DFT results

When RuNi$_{2}$Cu (P$\bar{6}$m2) ((11$\bar{2}$0) biaxial strain, ε = +1%) is calculated with HSE03, the calculated energy gap is 0.00 eV.
When MgCd2WO6 (R3) is calculated with GGA-PBEsol, the calculated lowest direct bandgap is 2.540 eV.
When SrPdMnSiGe (C2) is calculated with PBEsol+SOC, the density of states within about 0.4 eV of the Fermi energy is 0.611 states/eV per atom, the largest local magnetic moment (spin contribution) is 2.965 μ_B and the maximum magnitude of the site-projected orbital moment is 0.003 μ_B.
When Ta$_{2}$GaGe (R3m) is calculated with r²SCAN, the density ρ is 12.47 g/cm³, the avg. NN distance r$_{NN}$ is 2.798 Å, the a is 2.951 Å, the lattice parameter c is 26.70 Å and the mean distance between the germanium site and the 6 closest atoms is 2.795 Å.
When Zn$_{3}$SnS$_{4}$ (I$\bar{4}$2m) is calculated with PET-OMat-S (machine-learned potential), the formation energy per atom is -0.60 eV atom⁻¹.
We ran HSE06 on InGa5Sb6 (R3) (-2% biaxial strain in the (0001) plane) and found that its calculated lowest direct bandgap is 0.653 eV, its strain energy E$_{s}$ is 10.14 meV/atom and its average of the two in-plane principal stresses (tension taken as positive) is -2.709 GPa.
When LiAt (lithium astatide) (F$\bar{4}$3m) is calculated with HSE06, the calculated energy gap is 4.07 eV.
We ran GGA-PBEsol on Mo$_{2}$VSi$_{6}$ (C222) and found that its average volume per atom is 13.0 Å³/atom.
When Sr$_{2}$C$_{3}$ (Pnnm) is calculated with GGA-PBEsol, the calculated lowest direct bandgap is 1.638 eV.
When Sn$_{2}$PtSe$_{6}$ (P$\bar{3}$1m) ((0001) biaxial strain, ε = +1.5%) is calculated with rev-vdW-DF2 (remark: without LO-TO splitting), the highest-frequency Γ mode without LO–TO splitting is 221 cm-1.
When Ta2AlC MAX phase (P63/mmc) (-1% biaxial strain in the (11-20) plane) is calculated with r²SCAN, the lowest ω$_{opt}$(Γ) (< 0 if imaginary) is 67.79 cm-1.
When Cs2MgI2Cl2 (I4/mmm) is calculated with PET-OMAD-S (machine-learned potential), the average volume per atom is 35.7 Å³/atom.
When NbRh (P2/m) (at 12 GPa) is calculated with r2SCAN+D3(BJ), the average volume per atom is 14.8 Å³/atom. Measurements on NbRh (P4/mmm) at ambient pressure find a volume of 15.38 Å³/atom (diffraction).
We ran PET-OMat-S (machine-learned potential) on Fe$_{7}$Pd (Im$\bar{3}$m) and found that its average volume per atom is 12.3 Å³/atom.
We ran rVV10 on HfTi2Te6 (P-31m) (remark: without LO-TO splitting) and found that its highest-frequency Γ mode without LO–TO splitting is 230 cm-1.
When ordered In$_{0.6}$Al$_{0.4}$P$_{0.8}$Sb$_{0.2}$ (R3m) is calculated with PET-MAD-S 1.6 (machine-learned potential), the incompressibility is 64 GPa.
When CdMoN2 (P63/mmc) is calculated with GGA-PBEsol, the density of states within about 0.2 eV of the Fermi energy is 0.130 states/eV per atom.
We ran WC on ordered K$_{0.5}$Na$_{0.5}$AgSe (P$\bar{3}$m1) and found that its average volume per atom is 23.8 Å³/atom.
When Y$_{4}$MoAl$_{3}$ (I4/mmm) is calculated with OFR2, the average volume per atom is 22.6 Å³/atom.
We ran GGA-PBEsol on HfZr3O8 (I-42m) and found that its average volume per atom is 11.0 Å³/atom.
We ran LDA (VWN) on LuCo$_{4}$Ga (F$\bar{4}$3m) and found that its density of states within about 0.2 eV of the Fermi energy is 1.493 states/eV per atom, its electron spin polarization in an energy window around E$_{F}$ is -57.77 % and its largest local magnetic moment (spin contribution) is 1.139 μ_B.
When ordered SnCdSe$_{0.5}$Te$_{1.5}$ (R3m) (keeping the Sn$_{2}$Ge$_{2}$SeTe$_{3}$ lattice) is calculated with HSE06, the density of states within about 0.2 eV of the Fermi energy is 0.130 states/eV per atom.
When Ag$_{2}$CdSiSeTe$_{3}$ (Cm) ((100) biaxial strain, ε = -1.2%) is calculated with r²SCAN (remark: without LO-TO splitting), the highest-frequency Γ mode without LO–TO splitting is 381 cm-1.
When Nb2BC (Amm2) is calculated with GGA-PBEsol (remark: without LO-TO splitting), the highest-frequency Γ mode without LO–TO splitting is 615 cm-1.
We ran GGA-PBEsol on Ti2PtN (R-3m) and found that its average volume per atom is 12.4 Å³/atom.
We ran PET-OMAD-S (machine-learned potential) on LaPt$_{2}$Sn (R$\bar{3}$m) and found that its formation energy per atom is -0.90 eV atom⁻¹.
We ran r2SCAN+rVV10 on AgZn$_{2}$InS$_{4}$ (I$\bar{4}$2m) and found that its average volume per atom is 21.6 Å³/atom.
When ordered Ba$_{0.25}$Sr$_{0.5}$Ca$_{0.25}$O (Cmmm) ((001) biaxial strain, ε = -0.8%) is calculated with r²SCAN, the lowest ω$_{opt}$(Γ) (< 0 if imaginary) is 84.50 cm-1, the orientationally averaged electronic relative permittivity ε$_{r}$,∞ is 3.678 and the orientationally averaged refractive index in the long-wavelength limit is 1.918.
We ran WC on LuNbO$_{4}$ (lutetium orthoniobate) (F$\bar{4}$3m) and found that its lowest ω$_{opt}$(Γ) (< 0 if imaginary) is 37.66 cm-1.
When ordered Zn$_{0.5}$Hg$_{0.5}$SnP$_{1.5}$Sb$_{0.5}$ (P1) is calculated with PBE0, the average volume per atom is 26.0 Å³/atom.
When SrKTlO$_{2}$ (C2/m) is calculated with r2SCAN+D3(BJ), the incompressibility is 40 GPa.
We ran HSE06 on AuBGeO$_{4}$ (I$\bar{4}$) (keeping the AgBGeO$_{4}$ lattice) and found that its calculated lowest direct bandgap is 2.581 eV.